Calculated properties

Calculations on ordered Sc0.5In0.5N (P2/m, no. 10) with GGA-PBEsol yield a ΔH_f of -0.93 eV per atom. With SevenNet-0 (machine-learned potential), we obtain for zinc-blende BP (F-43m) an incompressibility of 185 GPa. Experiment gives it a bulk modulus of 173 GPa (zinc blende, elastic measurements). With r²SCAN, we obtain for the (10-10) surface of MgZnSe2 (R-3m) (5.5 Å film) an ionisation energy of 5.23 eV. With PBE+D3(BJ), we obtain for a freestanding sheet of 3R-ZrCl2 (3 layers thick) a mean distance to the closest neighbouring atom of 2.590 Å, a thickness excluding van der Waals radii of 16.33 Å and an average layer spacing d_avg of 6.449 Å. Calculations on a (10-10)-oriented CoNi surface (R-3m, no. 166) (3.5 Å thick film) with EAM (force field) yield a surface energy of 2.17 J/m2. With GGA-PBEsol, we obtain for ordered AlSb0.75P0.25 (P-43m, no. 215) a volumetric mass density of 3.898 g cm⁻³, a mean distance to the closest neighbouring atom of 2.518 Å, an a-axis lattice constant of 5.989 Å, a mean nearest-neighbour (NN) distance of phosphorus for a coordination number of 4 of 2.439 Å and a mean nearest-neighbour (NN) distance of antimony for a coordination number of 4 of 2.649 Å. With GGA-PBE, we obtain for a (110)-oriented rock-salt TiN surface (10.5 Å thick film) a work function Φ of 3.15 eV. As measured, TiN (Fm-3m) has a work function of 3.75 eV. With GGA-PBE, we obtain for a (100)-oriented LaNi2B2C surface (I4/mmm, no. 139) (5.7 Å thick film) a work function Φ of 3.75 eV.